Simulation summary

r²SCAN+D3(BJ) gives In₂Ga₂Se₃Te (No. 156) (ε_biax = -1.6% in the (0001) plane) a strain normal to the (0001) plane of 0.885 %.

PBE0@PBE gives rock-salt cadmium monosulfide (No. 225) a calculated smallest direct gap of 3.523 eV. In experiments on CdS (P63mc), the band gap is 2.4 eV (bulk).

PET-OMAD-S (machine-learned potential) predicts that YNi4B (P6/mmm) has a volume of 12.0 Å³/atom.

MACE-MPA-0 (machine-learned potential) predicts that scheelite-type cerous arsenate has a volume of 13.3 Å³/atom. When CeAsO4 (P21/c) is measured, the volume is 13.64 Å³/atom (293 K, diffraction).

DFT-PBEsol gives half-Heusler ScAuSn (+1.5% axial strain in the [001] direction) an energy relative to the unstrained cell of 1.450 meV/atom and a uniaxial stress, positive in tension of 1.387 GPa.

DFT-r2SCAN predicts that InLiO (No. 123) (ε_biax = -1.5% in the (001) plane) has a density of states within about 0.2 eV of the Fermi level of 0.117 states/eV per atom, an energy relative to the unstrained cell of 3.559 meV/atom and a mean in-plane stress, positive in tension of -2.844 GPa.

rev-vdW-DF2 predicts that Ti₂GaAl (No. 25) (remark: doubtful: it includes the strain energy of another functional's geometry) has a formation energy of -0.44 eV/atom.

DFT-PBEsol gives VTaC₂ (No. 174) (20 GPa) a lattice constant a of 4.795 Å, a lattice constant c of 5.843 Å, a density of 10.96 g/cm³, a mean distance to the nearest neighbour of 2.020 Å, a shortest distance from V to its first shell of neighbours of 1.962 Å and a longest distance from V to its first shell of neighbours of 2.032 Å.

DFT-PBE predicts that SiGe (No. 166) (ε_biax = +1.5% in the (0001) plane) (remark: doubtful: the gap is so narrow that the bands may be inverted) has a mean electron effective mass of 0.05 m_e.

PBEsol+D3 gives Cs2SrPbCl6 (P4/mmm) a calculated band gap of 2.47 eV.

revPBE predicts that WTa₃Se₂Te₆ (No. 156) (remark: doubtful: it includes the strain energy of another functional's geometry) has a formation energy of -0.28 eV/atom.

CHGNet 0.3.0 (machine-learned potential) gives SnSi₇ (No. 38) (ε_biax = +2% in the (001) plane) an energy relative to the unstrained cell of 3.194 meV/atom and a mean in-plane stress, positive in tension of 1.101 GPa.

DFT-PBEsol predicts that GaAlN₂ (No. 8) (Cm chemical order, 56% hetero-pairs) has a calculated band gap of 2.96 eV.

optB88-vdW gives TiSn₃S₄Te₄ (No. 12) (shear strain of +3.6% between the [100] and [010] directions) a calculated band gap of 0.00 eV.

DFT-r2SCAN predicts that CaMg₂Bi₂ (No. 164) (-1.5% axial strain in the [0001] direction) has a hole mass (harmonic mean over directions) of 0.147 m_e, an energy relative to the unstrained cell of 1.320 meV/atom and a uniaxial stress, positive in tension of -0.925 GPa. When unstrained CaMg2Bi2 (P-3m1) is measured, the hole mass is 0.46 m_e (single crystal, density-of-states mass from room-temperature Seebeck and Hall data).

DFT-PBE gives lithium niobate-type TiFeO₃ a density of 4.799 g/cm³, a mean distance to the nearest neighbour of 1.935 Å, a lattice constant a of 5.104 Å, a lattice constant c of 13.96 Å and a shortest distance from Fe to another atom of 2.044 Å. Experimentally, it has a density of 4.9 g/cm³ (wangdaodeite (LiNbO3 type)) and a = 5.124, c = 13.733 Å (LiNbO3-type, natural grains in shocked meteorite, electron diffraction).